Compound	Space group	System	experiment	Functional	Remark	Result
AuSb2GaTe5	P-3m1	P-3m1 order with 33% unlike pairs	-	PET-OMat-S (machine-learned potential)	doubtful: it includes the strain energy of another functional's geometry	ΔE relative to the P3m1 configuration -0.392 meV atom⁻¹
hexagonal Ga2Ca	P63/mmc	+2% biaxial strain in the (0001) plane	-	optB88-vdW	doubtful: the pseudopotential, basis or grid may have caused an error	frequency of the lowest Γ-point optical mode (negative values denote imaginary frequencies) 100.6 cm⁻¹
Cd4CCl4	I4/mmm	-	-	r2SCAN	-	E_f -0.48 eV per atom
Ni2MnIn	Fm-3m	-	ordered moment 3.7 μB (for Mn, 15 K, XMCD)	PBE	-	electronic DOS in a window of about ±0.2 eV centered on the Fermi energy 0.690 states/eV per atom; mean Fermi speed 4.574 10⁵ m/s; spin polarization ratio near the Fermi energy -34.80 %; largest single-site spin moment (m_max) 3.582 Bohr magnetons; Drude plasma energy ħω_p averaged over directions 6.080 eV; bulk resistivity × MFP, directional mean 7.863 10⁻¹⁶ Ω m²
tetragonal AlYO3	I4/mcm	-	AlYO3 (P63/mmc): volume 12.34 Å³/atom (diffraction)	SevenNet-0 (machine-learned potential)	-	cell volume per atom 10.3 Å3/atom
rhombohedral Fe3AsO7	R3m	-	-	PBE+U	-	cell volume per atom 12.6 Å3/atom
MgGeO2	Cmc21	-	-	GW (G0W0 from PBE)	-	calculated band gap 2.91 eV
rhombohedral ordered In0.5Ga0.25Al0.25As	R3m	-	-	PBE	-	ρ_calc 4.892 g/cm³; avg. NN distance r_NN 2.533 Å; lattice parameter a 4.217 Å; c 41.39 Å; mean bond length between the As site and its 4 nearest neighbours 2.586 Å
MgZn3O4	P3m1	+2.4% biaxial strain in the (11-20) plane	-	rigid-ion Morse (force field)	-	cell volume per atom 12.0 Å3/atom
Ni5CuSb2	Amm2	-	-	MACE-MPA-0 (machine-learned potential)	without LO-TO splitting	top zone-centre optical mode 214 cm⁻¹
face-centered cubic Sb	-	-	Sb (amorphous): band gap 0.1 eV	LAK	-	calculated band gap 0.00 eV
ReMoS3Se	-	atomically thin sheet, -1% biaxial strain in its plane	-	PBEsol	-	electronic DOS in a window of about ±0.2 eV centered on the Fermi energy 0.512 states/eV per atom; elastic strain energy 2.282 meV atom⁻¹; average in-plane stress (tensile positive) -1.339 N/m
monoclinic ordered Ge0.25Si0.75O2	P2/m	-0.8% uniaxial strain along [100]	-	PBEsol	-	longest Ge–neighbour distance in the first coordination sphere 1.921 Å; average Poisson strain 0.239 %
trigonal Pb3SSe2	P-3m1	-	-	PBE	-	cell volume per atom 29.2 Å3/atom
cubic InP	F-43m	-2% biaxial strain in the (001) plane	unstrained InP (F-43m): volume 25.41 Å³/atom (diffraction)	PET-OMat-S+D3(BJ) (machine-learned potential)	-	cell volume per atom 25.1 Å3/atom
3C-SiC	-	+2.4% uniaxial strain along [001]	unstrained SiC (zincblende, F-43m): electron mass 0.31 m_e	WC	-	electron effective mass 0.29 mₑ
orthorhombic AlOCl	Pmmn	+1% uniaxial strain along [100]	-	PBE+D3(BJ)	-	longest O–neighbour distance in the first coordination sphere 2.007 Å; average Poisson strain -0.243 %
monoclinic ordered Hf0.5Zr0.5O2	Pc	-	-	PBE	-	calculated band gap 3.83 eV
cubic SnHg2	Fm-3m	-	-	PBEsol	-	ρ_calc 10.55 g/cm³; avg. NN distance r_NN 2.984 Å; lattice parameter a 6.892 Å; mean bond length between the Hg site and its 4 nearest neighbours 2.984 Å
HfS2	-	atomically thin sheet	-	PBE	without LO-TO splitting	top zone-centre optical mode 316 cm⁻¹
orthorhombic Ag8S	Immm	started as Imm2	-	r2SCAN	-	ρ_calc 8.531 g/cm³; avg. NN distance r_NN 2.554 Å; lattice parameter a 6.009 Å; lattice constant b 7.360 Å; c 7.879 Å; d_min(Ag–any atom) 2.384 Å
zinc-blende ZnSe	F-43m	-	band gap 2.58 eV (298 K)	GW (G0W0 from PBE)	-	calculated band gap 2.10 eV
monoclinic ScLiAs2O7	C2	-1.2% uniaxial strain along [100]	-	PBEsol	doubtful	hole conductivity effective mass (directional harmonic mean) 3.972 mₑ
tetragonal NiCo4Fe5	P4/mmm	-	-	LDA	-	cell volume per atom 10.6 Å3/atom
trigonal NiCoRuSi6	P3m1	at 3 GPa	-	MACE-MPA-0 (machine-learned potential)	-	cell volume per atom 13.6 Å3/atom
trigonal Al3Ga3As2PSb3	P31m	P31m order with 33% unlike pairs	-	SCAN	doubtful: it includes the strain energy of another functional's geometry	E_f -0.31 eV per atom
wurtzite GaAs	P63mc	-	GaAs (F-43m): volume 22.59 Å³/atom (diffraction)	PBE	-	cell volume per atom 24.0 Å3/atom
BiOBr	Pnma	+2.25% biaxial strain in the (001) plane	BiOBr (layered BiOBr, P4/nmm): refractive index 2.2 (nanostructure, at 1550 nm, in the basal plane, spectral ellipsometry)	r2SCAN	-	frequency of the lowest Γ-point optical mode (negative values denote imaginary frequencies) 27.05 cm⁻¹; direction-averaged optical dielectric constant 5.594; directionally averaged long-wavelength refractive index 2.365
tetragonal SnTi2Sr3O9	P4/mmm	+4.5% biaxial strain in the (001) plane	-	rigid-ion Morse (force field)	-	elastic strain energy 38.80 meV atom⁻¹; mean in-plane stress σ_∥ (positive = tensile) 10.16 GPa
orthorhombic NiPtGeSi	Pmn21	+2.4% biaxial strain in the (001) plane	-	PBEsol	-	cell volume per atom 14.4 Å3/atom
Ge2STe	Cm	-1.2% uniaxial strain along [100]	-	PBEsol	-	elastic strain energy 0.562 meV atom⁻¹; tension-positive uniaxial stress -0.618 GPa
orthorhombic ZrPbO3	Amm2	-1.5% biaxial strain in the (100) plane	ZrPbO3 (Amm2): a = 4.134, b = 5.89, c = 5.897 Å (diffraction, on the paper's own axes); unstrained ZrPbO3 (Pbam): density 8.3 g/cm³	PBEsol	-	lattice parameter a 4.159 Å; lattice constant b 5.773 Å; c 5.907 Å; ρ_calc 8.113 g/cm³; avg. NN distance r_NN 2.091 Å; shortest center-to-vertex distance in the Pb coordination polyhedron 2.357 Å